At the rev-vdW-DF2 level, ordered HgS0.5Se0.5 in P3m1 (uniaxial strain ∥ [0001]: +0.5%) shows a calculated band gap of 0.00 eV.
At the r2SCAN+D3(BJ) level, H2CdSiO4 in Pm shows a calculated band gap of 2.90 eV.
According to LDA, CaIn2 in P63/mmc (-2.4% biaxial strain in the (0001) plane) has a calculated band gap of 0.00 eV.
At the PBE level, rutile-type BeF2 in P42/mnm shows a calculated band gap of 9.14 eV.
According to LDA, zinc germanate in Fd-3m (at the lattice parameters of Zn2SnO4) has a calculated band gap of 0.58 eV. When unstrained Zn2GeO4 (R-3) is measured, the band gap is 4.4 eV (powder, diffuse reflectance).
According to PBE, Hf2VC3 in I4/mmm has a calculated band gap of 0.00 eV.
At the PBEsol level, ordered Ge0.25Si0.75O2 in Immm (+1.5% isotropic strain within the (001) plane) shows a calculated band gap of 3.51 eV.
At the PBE level, Ga2PBi in R3m shows a calculated band gap of 0.00 eV.
At the HSE06@PBE level, ordered AgI0.5Br0.5 in Amm2 shows a calculated band gap of 1.28 eV.
At the PBE level, rhodochrosite (manganese(II) carbonate) in R-3c (-1% isotropic strain within the (10-10) plane) shows a calculated band gap of 2.32 eV.
According to r2SCAN, ScTaGe2Te2 in P4mm has a calculated band gap of 0.00 eV.
According to HSE06, brookite titania in Pbca (+1% isotropic strain within the (001) plane) has a calculated band gap of 3.86 eV. In experiments on unstrained TiO2 (brookite, Pbca), the band gap is 3.0 eV.